{"formula": "Sr2MnO4", "sg": "I4/mmm", "xc": "r2SCAN-L", "remark": "not the ground state", "magnetization M [Bohr magnetons per atom]": 0.43}
{"formula": "CrMn₂Ga", "sg": "Fm3̄m", "case": "(001)-plane biaxial strain: +2.4%", "xc": "BLYP", "magnetization M [Bohr magnetons per atom]": 0.94}
{"formula": "TbAgTe₂", "sg": "P4̄2₁m", "case": "pressure: 1 GPa", "xc": "DFT-HSE06", "magnetization M [Bohr magnetons per atom]": 0.00}
{"formula": "RbCrF₆", "sg": "R3̄", "xc": "DFT-HSE06", "magnetization M [Bohr magnetons per atom]": 0.12}
{"formula": "LaNiO₃", "sg": "R3̄c", "xc": "DFT-PBEsol", "magnetization M [Bohr magnetons per atom]": 0.05}
{"formula": "Fe₃CoPd₂", "sg": "P4/mmm", "case": "in the Fe₃CoNi₂ lattice", "xc": "DFT-PBEsol", "magnetization M [Bohr magnetons per atom]": 1.36}
{"formula": "CrSnO2", "sg": "P63/mmc", "case": "+1.5% biaxial strain in the (11-20) plane", "xc": "HISS", "magnetization M [Bohr magnetons per atom]": 0.74}
{"formula": "SrFeF₆", "sg": "R3̄", "xc": "DFT-PBEsol", "remark": "doubtful: two programs disagree under PBEsol", "magnetization M [Bohr magnetons per atom]": 0.50}
{"formula": "Fe₂CoPtNi₂", "sg": "P4mm", "xc": "PBEsol+SOC", "magnetization M [Bohr magnetons per atom]": 1.44}
{"formula": "ZnFe₇N₂", "sg": "I4/mmm", "xc": "DFT (LDA)", "magnetization M [Bohr magnetons per atom]": 1.61}
{"formula": "DyRuAsO", "sg": "P4/nmm", "xc": "DFT-r2SCAN", "magnetization M [Bohr magnetons per atom]": 1.23}
{"formula": "CoPd₅", "sg": "P6̄2m", "xc": "MS-B86bl", "magnetization M [Bohr magnetons per atom]": 0.67}
{"formula": "TiRhNi₂", "sg": "I4/mmm", "xc": "r2SCAN+rVV10", "magnetization M [Bohr magnetons per atom]": 0.26}
{"formula": "MnPtNi4", "sg": "Cmmm", "case": "-0.75% uniaxial strain along [100]", "xc": "DFT-r2SCAN", "magnetization M [Bohr magnetons per atom]": 1.16}
{"formula": "CrFeCoSi", "sg": "F4̄3m", "xc": "vdW-DF-cx", "magnetization M [Bohr magnetons per atom]": 0.75, "lab value": "CrFeCoSi (alloy, Fm-3m): saturation moment per atom = 0.705 μB (saturation magnetization)"}
{"formula": "NaCrTiS₄", "sg": "Cm", "case": "pressure: 2.5 GPa", "xc": "DFT (LDA)", "magnetization M [Bohr magnetons per atom]": 0.43}
{"formula": "β-NiMn", "case": "uniaxial strain ∥ [110]: -1.6%", "xc": "r2SCAN+SOC", "magnetization M [Bohr magnetons per atom]": 2.38}
{"formula": "Mn3PdPt2Ni6", "sg": "C2/m", "xc": "DFT-PBEsol", "magnetization M [Bohr magnetons per atom]": 1.16}
{"formula": "MnTlAl₂", "sg": "I4/mmm", "xc": "HISS", "remark": "not the ground state", "magnetization M [Bohr magnetons per atom]": 1.03}
{"formula": "CsLi₂CeCl₆", "sg": "R3̄", "xc": "MGGAC", "magnetization M [Bohr magnetons per atom]": 0.10}
{"formula": "TiRhNiCu", "sg": "Pmmm", "case": "in the HfRhNiCu lattice", "xc": "DFT (LDA)", "magnetization M [Bohr magnetons per atom]": 0.00}
{"formula": "ordered TiGa₀.₅Al₀.₅", "sg": "Fm3̄m", "case": "in the Sc₂GaAl lattice", "xc": "DFT (LDA)", "magnetization M [Bohr magnetons per atom]": 0.00}
{"formula": "TiAuAg₂", "sg": "I4/mmm", "case": "in the ScAuAg₂ lattice", "xc": "DFT-PBEsol", "magnetization M [Bohr magnetons per atom]": 0.17}
{"formula": "Co₂Fe₃", "sg": "C2/m", "case": "(001)-plane biaxial strain: +1.2%", "xc": "optB88-vdW", "magnetization M [Bohr magnetons per atom]": 2.24}
{"formula": "MnCoNiZn", "sg": "F4̄3m", "xc": "r2SCAN+rVV10", "magnetization M [Bohr magnetons per atom]": 1.20}
{"formula": "CdRhF₆", "sg": "R3̄", "xc": "PBEsol+SOC", "magnetization M [Bohr magnetons per atom]": 0.12}
{"formula": "lithium niobate-type TiFeO₃", "xc": "PBEsol+SOC", "magnetization M [Bohr magnetons per atom]": 0.00}
{"formula": "MnNiTe₄", "sg": "P2/m", "xc": "r2SCAN+rVV10", "magnetization M [Bohr magnetons per atom]": 0.56}
{"formula": "Ti2VIr2CuGa2", "sg": "P-4m2", "xc": "MGGAC", "magnetization M [Bohr magnetons per atom]": 0.26}
{"formula": "Re₂CoGa", "sg": "F4̄3m", "xc": "WC", "magnetization M [Bohr magnetons per atom]": 0.41}
{"formula": "Mo2Co3Pt", "sg": "P-6m2", "xc": "DFT-PBEsol", "magnetization M [Bohr magnetons per atom]": 0.38}
{"formula": "CrPd₂Ni₃P₃", "sg": "Amm2", "xc": "DFT-HSE06", "magnetization M [Bohr magnetons per atom]": 0.25}